Computed values

- (100)-oriented Zr$_{4}$N$_{5}$ surface in #87, slab thickness = 14.4 Å: HSE06 hybrid DFT (remark: doubtful: it includes the strain energy of another functional's geometry) γ$_{surf}$ 1.4 J m-2
- LaNi$_{2}$SbN in #63: PET-OMat-S (machine-learned potential) volume 16 Å3/atom
- WMoSe$_{2}$Te$_{2}$, neutral W$_\text{Mo}$ in a sheet, 36-atom supercell: DFT (PBEsol) electron affinity (EA) 3.8 eV
- (100)-oriented Al$_{5}$P$_{4}$Sb surface in #82, slab thickness = 17.7 Å: r2SCAN+rVV10 electron affinity (EA) 4.3 eV
- (100)-oriented InAl$_{4}$N$_{5}$ surface in #82, slab thickness = 7.1 Å: MGGAC ionisation energy 6.1 eV
- RhAs in Pnma, (100) surface, 5.6 Å film: DFT-LDA work function φ 5.2 eV
- Mg$_{3}$Y$_{3}$CuZnGa in #143: DFT-LDA average DOS within approximately ±0.4 eV of the Fermi level 0.792 states/eV per atom
- Ru2CoNi in P-6m2, (11-20) surface, 3.9 Å film: PBEsol+SOC average DOS within approximately ±0.2 eV of the Fermi level 1.519 states/eV per atom, max. atomic spin moment m$_{s}$ 1.686 μ_B, largest orbital moment magnitude on any atom 0.091 μ_B
- (101)-oriented ThAsS surface in #129, slab thickness = 7.2 Å: DFT (PBEsol) theoretical band gap 0.0 eV
- Ge$_{7}$Si$_{5}$C$_{2}$ in #160, P$_\text{Ge}$ (site 7 of 7), P doping level: 4.76%: DFT (PBEsol) average DOS within approximately ±0.4 eV of the Fermi level 0.147 states/eV per atom
- (110)-oriented YScRhPt surface in #99, slab thickness = 9.4 Å: DFT (PBEsol) (remark: doubtful) average DOS within approximately ±0.2 eV of the Fermi level 0.568 states/eV per atom
- (110)-oriented Ta$_{5}$W$_{3}$ surface in #123, slab thickness = 4.6 Å: HSE06 hybrid DFT (remark: doubtful: it includes the strain energy of another functional's geometry) γ$_{surf}$ 3.0 J m-2
- (10$\bar{1}$1)-oriented Au$_{3}$Ag$_{2}$Sn$_{3}$ surface in #193, slab thickness = 11.2 Å: HSE06 hybrid DFT work function φ 4.4 eV
- (11$\bar{2}$0)-oriented Hf$_{3}$ZrC$_{2}$Sn$_{2}$ surface in #156, slab thickness = 8.3 Å: HSE06 hybrid DFT average DOS within approximately ±0.2 eV of the Fermi level 0.400 states/eV per atom
- Mg$_{5}$Zn$_{3}$O$_{8}$ in #10, Ag$_\text{Mg}$ (site 3 of 3), substitution level 1/10: HSE06 hybrid DFT substitution energy 7.0 eV
- ScSe5 in Cmcm: rVV10 average DOS within approximately ±0.4 eV of the Fermi level 0.450 states/eV per atom
- YHf4Ru5 in P4/mmm, (110) surface, 4.6 Å film: r2SCAN meta-GGA γ$_{surf}$ 2.2 J m-2
- Pd2AuGa2 in P4/mbm: DFT (PBEsol) formation energy per atom -0.5 eV atom⁻¹
- La$_{10}$ZnAgPb$_{6}$ in #162: r2SCAN meta-GGA compression modulus 48 GPa
- Cs$_{3}$TeO$_{3}$F$_{3}$ in #146, Cl$_\text{O}$, substitution level 1/9: r2SCAN+D3(BJ)-ATM total spin magnetic moment of the cell 1 μ_B, max. atomic spin moment m$_{s}$ 0.156 μ_B
- IrPTe in P21/c: DFT (PBEsol) (remark: doubtful) ε$_{s}$ 24
- Ti$_{4}$AuGaC$_{2}$ in #187: DFT (PBEsol) average DOS within approximately ±0.2 eV of the Fermi level 0.629 states/eV per atom, modulus of rigidity (Hill average) 88.60 GPa, Young's modulus (Voigt–Reuss–Hill average) 225.0 GPa, elastic constant C$_{11}$ 292.4 GPa, elastic constant C$_{12}$ 115.8 GPa, elastic constant C$_{13}$ 85.44 GPa
- Mo4SSeTe6 in #8, neutral Se_Te center (site 3 of 6), 24-atom supercell, elemental reference states: HSE06 hybrid DFT (remark: doubtful: it includes the strain energy of another functional's geometry) formation energy -0.6 eV
- (001)-oriented Hf$_{2}$Ni$_{2}$Zn$_{3}$ surface in #12, slab thickness = 11.6 Å: DFT (PBEsol) work function φ 4.2 eV
- TaS2, As substituting for S in a sheet, 1 in 24: r2SCAN meta-GGA a-axis length 3.390 Å, z$_{max}$ − z$_{min}$ of the atomic positions 3.309 Å, doped-site bond distance d$_{avg}$, averaged over the 3 nearest neighbours 2.586 Å, change in the in-plane area per atom 0.338 %
- PrSF in #129: r2SCAN+SOC max. atomic spin moment m$_{s}$ 1.856 μ_B, largest orbital moment magnitude on any atom 0.429 μ_B
- MgInAlTe$_{4}$ in #82, Pb$_\text{In}$, substitution level 1/5: r2SCAN meta-GGA theoretical largest gap near E$_{F}$ 1.372 eV, theoretical E$_{gap}$ (HOMO-LUMO) 0.000 eV
- (10$\bar{1}$0)-oriented ScNi$_{2}$Sb surface in #194, slab thickness = 3.6 Å: EV93 work function φ 2.9 eV
- hexagonal tantalum disilicide: r2SCAN meta-GGA volume 14 Å3/atom [experiment: volume = 14.47 Å³/atom (diffraction)]
- Ta$_{3}$B$_{2}$ in #127, Ni$_\text{Ta}$ (6-fold site), substitution level 1/18: HSE06 hybrid DFT average DOS within approximately ±0.4 eV of the Fermi level 0.263 states/eV per atom
- wurtzite indium mononitride, Fe$_\text{In}$, substitution level 1/18: HSE06 hybrid DFT (remark: doubtful: it includes the strain energy of another functional's geometry) substitution energy 0.0 eV
- Sc3O in P6322: DFT (PBEsol) average DOS within approximately ±0.4 eV of the Fermi level 1.241 states/eV per atom